Calculated properties

compound; symmetry; functional; result; experiment
CoPt₃Al₄; Im-3m, #229; PET-OMat-S (machine-learned potential); "Voigt–Reuss–Hill shear modulus 45.60 GPa; polycrystalline Young's modulus (Hill) 125.8 GPa; highest zone-center phonon frequency of the computed cell 307.8 1/cm; E_mix (ref. CoAl and PtAl, both Pm-3m) 19.50 meV atom⁻¹; Poisson's ratio (Hill) 0.380; longitudinal sound velocity vl (polycrystalline) 4.613 km s⁻¹"; -
Pd₄Pt₅; I4/mmm, #139; PET-OMat-S (machine-learned potential); "Voigt–Reuss–Hill shear modulus 42.67 GPa; polycrystalline Young's modulus (Hill) 119.8 GPa; elastic modulus C11 283.8 GPa; elastic modulus C12 146.1 GPa; elastic modulus C13 193.0 GPa; elastic modulus C33 237.3 GPa"; -
InGa2P2As; Imm2; PET-OMAD-S (machine-learned potential); "Voigt–Reuss–Hill shear modulus 34.55 GPa; polycrystalline Young's modulus (Hill) 88.83 GPa; Poisson's ratio (Hill) 0.285; longitudinal sound velocity vl (polycrystalline) 4.906 km s⁻¹; S-wave velocity of the polycrystalline material 2.688 km s⁻¹; θD from the mean sound velocity 315.4 K"; -
LiRhS₂; P-3m1, #164; MACE-MPA-0 (machine-learned potential); "Voigt–Reuss–Hill shear modulus 36.38 GPa; polycrystalline Young's modulus (Hill) 93.23 GPa; elastic modulus C11 145.8 GPa; elastic modulus C12 46.29 GPa; elastic modulus C13 42.15 GPa; elastic modulus C33 99.02 GPa"; -
InAlBAs₃; Pm, #6; PET-OMat-S (machine-learned potential); "Voigt–Reuss–Hill shear modulus 38.05 GPa; polycrystalline Young's modulus (Hill) 96.19 GPa; Poisson's ratio (Hill) 0.264; empirical-model Hv 5.745 GPa; longitudinal sound velocity vl (polycrystalline) 4.978 km s⁻¹; S-wave velocity of the polycrystalline material 2.819 km s⁻¹"; -
tetragonal hafnia; -; PBEsol; "Voigt–Reuss–Hill shear modulus 77.75 GPa; polycrystalline Young's modulus (Hill) 207.3 GPa; elastic modulus C11 401.6 GPa; elastic modulus C12 244.9 GPa; elastic modulus C13 70.56 GPa; elastic modulus C33 339.1 GPa"; HfO2 (P21/c): shear modulus = 109.2 GPa (powder, sonic resonance at room temperature), Young's modulus = 283.6 GPa (powder, sonic resonance at room temperature)
Ag₂Te₂S; C2/m, #12; PET-OMAD-S (machine-learned potential); "Voigt–Reuss–Hill shear modulus 9.25 GPa; polycrystalline Young's modulus (Hill) 26.16 GPa; Poisson's ratio (Hill) 0.414; longitudinal sound velocity vl (polycrystalline) 3.149 km s⁻¹; S-wave velocity of the polycrystalline material 1.203 km s⁻¹; θD from the mean sound velocity 136.9 K"; -
Mn₆Fe₆Co₂Ni; Cm, #8; MEAM (force field); "Voigt–Reuss–Hill shear modulus 50.45 GPa; polycrystalline Young's modulus (Hill) 137.2 GPa; highest zone-center phonon frequency of the computed cell 260.7 1/cm; E_mix (ref. Mn₂Fe₂Ni and Mn₂Fe₂Co, both R3m) -0.169 meV atom⁻¹; Poisson's ratio (Hill) 0.360; longitudinal sound velocity vl (polycrystalline) 5.421 km s⁻¹"; -
NaMg2AlSe4; I-42m; PBEsol; "Voigt–Reuss–Hill shear modulus 11.37 GPa; polycrystalline Young's modulus (Hill) 31.07 GPa; elastic modulus C11 66.22 GPa; elastic modulus C12 35.15 GPa; elastic modulus C13 37.33 GPa; elastic modulus C33 34.74 GPa"; -
VCr₇Fe; Fmm2, #42; MACE-MPA-0 (machine-learned potential); "Voigt–Reuss–Hill shear modulus 112.9 GPa; polycrystalline Young's modulus (Hill) 289.2 GPa; highest zone-center phonon frequency of the computed cell 306.4 1/cm; E_mix (ref. VCr₈ and VFe₈, both I4/mmm) 52.98 meV atom⁻¹; Poisson's ratio (Hill) 0.281; longitudinal sound velocity vl (polycrystalline) 7.133 km s⁻¹"; -
Ba₄SiCl₄; C2/m, #12; PBEsol; "Voigt–Reuss–Hill shear modulus 7.91 GPa; polycrystalline Young's modulus (Hill) 20.83 GPa; Poisson's ratio (Hill) 0.316; longitudinal sound velocity vl (polycrystalline) 2.921 km s⁻¹; S-wave velocity of the polycrystalline material 1.516 km s⁻¹"; -
Sc2Pd3Al; P-3m1; PET-OMat-S (machine-learned potential); "Voigt–Reuss–Hill shear modulus 24.12 GPa; polycrystalline Young's modulus (Hill) 67.82 GPa; elastic modulus C11 163.2 GPa; elastic modulus C12 102.7 GPa; elastic modulus C13 90.84 GPa; elastic modulus C33 187.0 GPa"; -
La₂RhPt₃Si₄; P-4m2, #115; PET-OMAD-S (machine-learned potential); "Voigt–Reuss–Hill shear modulus 50.79 GPa; polycrystalline Young's modulus (Hill) 136.4 GPa; elastic modulus C11 203.8 GPa; elastic modulus C12 108.5 GPa; elastic modulus C13 117.4 GPa; elastic modulus C33 212.2 GPa"; -
tungsten(VI) oxide; P4/nmm, #129; PBEsol; "Voigt–Reuss–Hill shear modulus 99.07 GPa; polycrystalline Young's modulus (Hill) 252.0 GPa; elastic modulus C11 349.3 GPa; elastic modulus C12 205.2 GPa; elastic modulus C13 99.84 GPa; elastic modulus C33 230.4 GPa"; -
LaScAl4; F-43m; SevenNet-0 (machine-learned potential); "Voigt–Reuss–Hill shear modulus 24.19 GPa; polycrystalline Young's modulus (Hill) 65.75 GPa; elastic modulus C11 111.6 GPa; elastic modulus C12 60.67 GPa; elastic modulus C44 23.37 GPa; Poisson's ratio (Hill) 0.359"; -
barium triselenide; Cmcm, #63; PET-OMat-S (machine-learned potential); "Voigt–Reuss–Hill shear modulus 5.70 GPa; polycrystalline Young's modulus (Hill) 15.41 GPa; Poisson's ratio (Hill) 0.351"; -